Computed values

formula, symmetry, functional, bulk modulus [GPa], experiment
NiCuAl₂, P4/mmm, PET-OMat-S (machine-learned potential), 137, -
ScBiTi₂O₆, R3, SevenNet-l3i5 (machine-learned potential), 143, -
ordered Si₀.₅Sn₀.₅, Imm2, MACE-MPA-0 (machine-learned potential), 56, -
TaRu₃, Pm3̄m, DFT (r2SCAN), 301, -
antifluorite lithium telluride, -, PBE+D4, 28, -
yttrium orthoaluminate (YAlO₃), R3m, SevenNet-0 (machine-learned potential), 169, YAlO3 (Pnma): bulk modulus = 204 GPa (room-temperature measured value quoted from Poirier)
cubic cesium tin bromide, Pm3̄m, DFT (PBEsol), 22, -
ordered Mg₀.₅Zn₀.₅F₂, Cmmm, RPBE, 89, -